Calculated properties

Q: What does TASK give for Ba₂NaO₆At in Fm3̄m (uniaxial ε_[001] = -3.6%, ε_⊥ = 0)?
A: The computed smallest direct gap is 2.354 eV.

Experimentally, SnBr2 (Pnma) has a band gap of 3.4 eV (powder, 300 K, diffuse reflectance).
Task: estimate the evGW0@PBEsol result for tin dibromide in P3̄m1.
Answer: computed smallest direct gap 3.182 eV

Experimentally, unstrained HfO2 (phase not stated) has a smallest direct gap of 5.9 eV.
Q: What does HSE12 give for HfO2 in P42/nmc (-1.6% uniaxial strain along [110])?
A: The computed smallest direct gap is 6.860 eV.

Task: estimate the HSE result for Zn₂BaSi₂O₇ in Cmcm.
Answer: computed smallest direct gap 5.415 eV and median energy of the optical transitions 13.42 eV

Q: What does HSEsol give for Pb₃SeTe₂ in I4/mmm?
A: The computed smallest direct gap is 0.789 eV and the median energy of the optical transitions is 2.485 eV.

Task: estimate the WC result for the gallium aluminum selenide GaAlSe₂ in I4/mcm (remark: doubtful: the gap is so narrow that the bands may be crossed or inverted).
Answer: computed smallest direct gap 0.169 eV

Task: estimate the HISS result for the lead zirconium nitride PbZrN₂ in R3̄m (fixed CaZrN₂ cell).
Answer: computed smallest direct gap 2.088 eV

Q: What does DD-r2SCANH+SOC give for CGa₄F₆O in R3m (at a pressure of 1 GPa)?
A: The computed smallest direct gap is 5.887 eV.

Task: estimate the evGW0@r2SCAN result for C₁₄H₈O₂ in P2₁/c.
Answer: computed smallest direct gap 5.095 eV

Task: estimate the vdW-DF-C09 result for In5AlP5As in P3m1.
Answer: computed smallest direct gap 0.503 eV

Q: What does HSE give for CdHg2Zn2Se5 in R3m?
A: The computed smallest direct gap is 0.827 eV.

Q: What does r²SCAN give for Zn6STe5 in P3m1?
A: The computed smallest direct gap is 0.982 eV.

Task: estimate the HSE06+D3 result for C₂₃H₂₅NO₄ in P1̄ (at a pressure of 2 GPa).
Answer: computed smallest direct gap 2.656 eV

Q: What does HSE give for the hafnium zirconium molybdenum oxide HfZrMo₄O₁₆ in C2 (-1% (001) biaxial strain)?
A: The computed smallest direct gap is 4.415 eV and the median energy of the optical transitions is 8.341 eV.

Task: estimate the HSE result for the sodium lanthanum indium iodide NaLaIn₂I₆ in R3.
Answer: computed smallest direct gap 3.515 eV and hole mass (harmonic mean over directions) 1.202 m_e

Task: estimate the DD-RSH-CAM result for platinum(IV) fluoride in I4₁md (under uniaxial strain of +1.5% in the [110] direction).
Answer: computed smallest direct gap 5.432 eV